DFT results

Sn2OI2 [#12] was studied in DFT-HSE06, where its calculated minimum direct band gap equals 2.17 eV, its calculated band gap in the presence of spin-orbit coupling equals 2.00 eV, its D_calc equals 5.03 g/cc and its energy relative to competing phases equals 28 meV/atom.

KCd(CO3)F [P-6c2] was studied in DFT-HSE06, where its calculated minimum direct band gap equals 4.94 eV and its calculated band gap in the presence of spin-orbit coupling equals 4.94 eV. When KCd(CO3)F (P-6m2) is measured, the optical gap is 5.11 eV (powder, diffuse reflectance) and the optical gap is 5.46 eV (powder, UV-vis diffuse reflectance).

Within DFT-r2SCAN, LiGeTe2 [#2] is found to have a calculated minimum direct band gap of 0.86 eV.

Within DFT-HSE06, Bi6FeNb3O18 [P1] is found to have a calculated minimum direct band gap of 3.74 eV.

MgGa2Te2S2 [#166] was studied in HSE06+D3, where its calculated minimum direct band gap equals 2.82 eV, its calculated band gap in the presence of spin-orbit coupling equals 1.78 eV, its D_calc equals 4.64 g/cc and its energy relative to competing phases equals 8 meV/atom.

Rb2Pb2O3 [#199] was studied in DFT-HSE06, where its calculated minimum direct band gap equals 2.58 eV.

CaTi2SnO6 [#38] was studied in DFT-HSE06, where its calculated minimum direct band gap equals 2.89 eV and its calculated band gap in the presence of spin-orbit coupling equals 2.89 eV.

BeGeAsP [#9] was studied in DFT-HSE06, where its calculated minimum direct band gap equals 1.71 eV, its D_calc equals 4.21 g/cc and its energy relative to competing phases equals 4 meV/atom.

2H beta-GaSe was studied in DFT-HSE06, where its calculated minimum direct band gap equals 1.71 eV. Experiment gives GaSe (P63/mmc) a smallest direct gap of 1.97 eV (powder, diffuse reflectance).

Within DFT-HSE06, LiTa3O8 [#15] is found to have a calculated minimum direct band gap of 5.09 eV.

ordered ZnTe0.25Se0.75 [#160] was studied in DFT-HSE06, where its calculated minimum direct band gap equals 1.52 eV and its calculated band gap in the presence of spin-orbit coupling equals 1.22 eV.

Ta3O6N [#8] was studied in DFT-HSE06, where its calculated minimum direct band gap equals 3.75 eV, its D_calc equals 7.92 g/cc and its energy relative to competing phases equals -5 meV/atom.

Within DFT-HSE06, HgF2 [#225] is found to have a calculated minimum direct band gap of 2.90 eV and a calculated band gap in the presence of spin-orbit coupling of 2.47 eV.

Co3Ta4Se12 [#2] was studied in DFT-HSE06, where its calculated minimum direct band gap equals 0.39 eV.

Ba3Ga3SbSi2O14 [P321] was studied in DFT-HSE06, where its calculated minimum direct band gap equals 5.50 eV, its D_calc equals 5.21 g/cc and its energy relative to competing phases equals -28 meV/atom.

SrCu2SiS4 [#152] was studied in DFT-HSE06, where its calculated minimum direct band gap equals 3.34 eV, its calculated band gap in the presence of spin-orbit coupling equals 3.29 eV, its D_calc equals 3.80 g/cc and its energy relative to competing phases equals -47 meV/atom. As measured, it has a band gap of 3.04 eV (powder, 295 K, diffuse reflectance). As measured, SrCu2SiS4 (phase not stated) has a density of 3.825 g/cm³ (X-ray density, trigonal).

La4AuSi5O18 [#1] was studied in DFT-HSE06, where its calculated minimum direct band gap equals 2.50 eV.

W(N3)6 [#147] was studied in r2SCAN+rVV10, where its calculated minimum direct band gap equals 2.06 eV.

Within DFT-HSE06, Na3Mo2N5 [#80] is found to have a calculated minimum direct band gap of 2.80 eV.

Cs3Co(NO2)6 [Fm-3] was studied in DFT-HSE06, where its calculated minimum direct band gap equals 4.57 eV and its calculated band gap in the presence of spin-orbit coupling equals 4.54 eV.

Within r2SCAN+D4, HfTeSe [#11] is found to have a calculated minimum direct band gap of 0.37 eV.

Within DFT-r2SCAN, Rb2AgTaS4 [Fddd] is found to have a calculated minimum direct band gap of 2.85 eV.

Ge3TeSe2 [#8] was studied in DFT-HSE06, where its calculated minimum direct band gap equals 0.66 eV and its calculated band gap in the presence of spin-orbit coupling equals 0.57 eV.

Cu2HgSnS4 [#121] was studied in DFT-HSE06, where its calculated minimum direct band gap equals 0.71 eV and its calculated band gap in the presence of spin-orbit coupling equals 0.71 eV. In experiments on Cu2HgSnS4 (I-42m), the band gap is 0.83 eV (powder, UV/Vis/NIR diffuse reflectance).

AgZn2InS4 [I-42m] was studied in DFT-HSE06, where its calculated minimum direct band gap equals 2.21 eV.

Within DFT-HSE06, ordered In0.5Al0.5O [#33] is found to have a calculated minimum direct band gap of 2.15 eV and a calculated band gap in the presence of spin-orbit coupling of 1.53 eV.

InGaBr3 [#14] was studied in DFT-HSE06, where its calculated minimum direct band gap equals 3.70 eV.

Within r2SCAN+rVV10, In2AlSb3 [#119] is found to have a calculated minimum direct band gap of 0.69 eV and a calculated band gap in the presence of spin-orbit coupling of 0.48 eV.

Within DFT-HSE06, Sb3Se2 [C2/m] is found to have a calculated minimum direct band gap of 0.57 eV.

LiLa(CN2)2 [#11] was studied in DFT-HSE06, where its calculated minimum direct band gap equals 4.37 eV and its calculated band gap in the presence of spin-orbit coupling equals 4.27 eV.

Ga2GeO5 [#58] was studied in DFT-HSE06, where its calculated minimum direct band gap equals 4.48 eV.

Cs2BaNb2O7 [C2/m] was studied in DFT-HSE06, where its calculated minimum direct band gap equals 3.89 eV and its calculated band gap in the presence of spin-orbit coupling equals 3.41 eV.